DFT results

Task: estimate the DFT-r2SCAN result for the (111) face of Cu16Mg7PtSi8Se24S8 (Cm).
Answer: surface energy 0.47 J/m2

Q: What does DFT-r2SCAN give for Mg22Ti6O27 (P-1)?
A: The calculated E_gap is 0.50 eV.

Task: estimate the DFT-r2SCAN result for LiAlSi3O8 (P-1).
Answer: volume 11.7 Å³/atom

In experiments on YVO4 (I41/amd), the volume is 13.28 Å³/atom (diffraction).
Task: estimate the DFT-HSE06 result for zircon-type yttrium vanadate.
Answer: volume 13.2 Å³/atom

Task: estimate the r2SCAN+rVV10 result for CsLi3Ba3Pt3 (Cmcm).
Answer: heat of formation -0.52 eV atom⁻¹

Task: estimate the DFT-r2SCAN result for Mn8Co13Sb8 (R3m).
Answer: maximum local moment m_max 3.63 μ_B, μ_0M 1.11 T, magnitude of the spin polarization at the Fermi level 85 % and ferromagnetic stabilization energy relative to the lowest competing magnetic order 35 meV per magnetic atom

Task: estimate the DFT-r2SCAN result for FeSi-type RuSi (P213) (temperature: 300, doping: 20).
Answer: complexity factor N_v*K* at an electron doping level of 10²⁰ cm⁻³ and T = 300 K 14.3, n-type PF_best/PF_worst at 300 K and the optimal doping for the best axis 1.0, p-type N_v*K* at 300 K and a carrier density of 10²⁰ cm⁻³ 2.9 and best-to-worst-axis S²σ ratio at 300 K, at the hole concentration that maximizes the best-axis S²σ 1.0

Task: estimate the DFT-r2SCAN result for RbGa4O(OH)3F8 (P1) (no spin).
Answer: calculated direct band gap 3.69 eV

Task: estimate the DFT-HSE06 result for TmCuO2 (P6_3/mmc).
Answer: heat of formation -2.57 eV atom⁻¹

Q: What does r2SCAN+rVV10 give for MgSc2ZrTe6 (P-31m)?
A: The compression modulus is 34 GPa.

Task: estimate the HSE06+D3 result for ordered InAs0.25P0.75 (I-42m).
Answer: calculated E_gap 1.34 eV

Q: What does HSEsol give for Mg7Be16Sb2Te23 (P1)?
A: The calculated fundamental gap including spin–orbit effects is 1.11 eV, the crystal density is 4.75 g/cm^3 and the energy relative to the most stable decomposition products is 103 meV atom⁻¹.

Q: What does DFT-HSE06 give for AuHf2Ti9O24 (P2)?
A: The crystal density is 5.95 g/cm^3 and the energy relative to the most stable decomposition products is 87 meV atom⁻¹.

Task: estimate the DFT-r2SCAN result for Co5Pd10B (I4).
Answer: heat of formation -0.04 eV atom⁻¹

Task: estimate the DFT-r2SCAN result for W2NiPt3 (P2_1/m).
Answer: heat of formation -0.27 eV atom⁻¹

Q: What does DFT-HSE06 give for BaDyAgSe3 (Cmcm) (remark: 4f levels left out)?
A: The calculated E_gap is 2.07 eV.